compound  space group  case  functional  remark  computed smallest direct gap [eV]  experiment
HfSe2  P21/c  +1% biaxial strain in the (100) plane  DFT-PBE  -  0.904  unstrained HfSe2 (1T, P-3m1): smallest direct gap 2.02 eV (reflectivity)
tetragonal Hf₂GeSiO₈  I4̄, #82  +1% equibiaxial strain in (100)  DFT-PBE  -  4.504  -
LaScNb2O8  I-4  -  mBJ  -  4.375  -
SnGeO2  -  sheet, +1.2% uniaxial strain along a shortest lattice vector  WC  -  3.084  -
orthorhombic Ba₂InSbSe₅  Cmc2₁, #36  -  SCAN  -  1.577  -
MgO  Fm-3m  at 4.5 GPa  GW (G0W0@PBE)  -  7.654  MgO (rocksalt, Fm-3m) at ambient pressure: band gap 7.77 eV (300 K)
LuYAl2O6  Fm-3m  at 8 GPa  DFT-PBEsol  -  2.960  -
GeSc2Se2Te2  Imm2  -  RPBE  -  0.591  -
wurtzite copper(I) iodide  -  -  DFT-PBE  -  1.159  CuI (F-43m): band gap 3.0 eV
BaPbSn2O6  Pmm2  at 8 GPa  DFT-PBE  -  1.980  -
monoclinic Mo₄S₇Se  Pm, #6  -4.5% equibiaxial strain in (001)  HSE06@PBE  -  1.471  -
orthorhombic Ga₃PAs₂  Imm2, #44  -  hybrid DFT (HSE06)  -  2.112  -
monoclinic K₂As₄S₇  C2/c, #15  -  MS2  -  2.242  -
SnGeSb₄Te₈  -  two-dimensional (2D) nanosheet, uniaxially strained by +1% along a shortest lattice vector  HSE03  -  0.977  -
rhombohedral HgZnSe₂  R3m, #160  -  hybrid DFT (HSE06)  -  0.661  -
cubic potassium bromide (KBr)  Fm3̄m, #225  constrained to the RbBr lattice  hybrid DFT (HSE06)  -  5.210  unstrained KBr (rock salt, Fm-3m): band gap 7.4 eV (mostly low-temperature values)
tetragonal strontium titanate (SrTiO₃)  P4mm, #99  -  mBJ  -  3.324  SrTiO3 (cubic perovskite, Pm-3m): smallest direct gap 3.75 eV
AgCu3O2  R-3m  -  GW (G0W0@PBE)  -  1.510  -
monoclinic Ti₃SiO₈  P2/m, #10  -  DFT-PBE  -  1.546  -
Zn2SSe  P3m1  -2.4% biaxial strain in the (0001) plane  DFT-PBEsol  -  1.355  -
tetragonal Hg₃SSe₂  I4̄m2, #119  -  PBE0  doubtful: the run may have ended in a false, metastable or unconverged electronic or spin state  0.329  -
InSn2NbO6  P4/mmm  on the lattice of InPb2NbO6  HSE06@PBE  -  2.724  -
trigonal HfSi₃C₄  P3m1, #156  -  TPSS  -  1.163  -
rhombohedral Si₅P₆O₂₅  R3̄, #148  +3.6% equibiaxial strain in (0001)  HSE06@PBE  -  7.232  -
cubic perovskite yttrium orthoaluminate  -  -  WC  -  3.393  -
rhombohedral ScAlN₂  R3̄m, #166  -  HSEsol  -  3.855  -
rhombohedral BaCdF₂Cl₂  R3̄m, #166  constrained to the BaHgF₂Cl₂ lattice  DFT (LDA)  -  2.911  -
BaCaTi2O6  P4mm  -1.5% biaxial strain in the (001) plane  HSEsol  -  3.984  -
monoclinic Zr₂Se₃S  Cm, #8  +1% equibiaxial strain in (100)  DFT (LDA)  doubtful: the gap is so narrow that the bands may be crossed or inverted  0.176  -
trigonal Sr₂PbMgNb₂O₉  P3̄m1, #164  5 GPa  HSE06@PBE  -  4.942  -
NaYZr2O6  Cm  on the lattice of NaLaZr2O6  PBE0  -  6.069  -
trigonal W₄Se₅Te₃  P3m1, #156  -  PBE0@PBE  -  2.024  -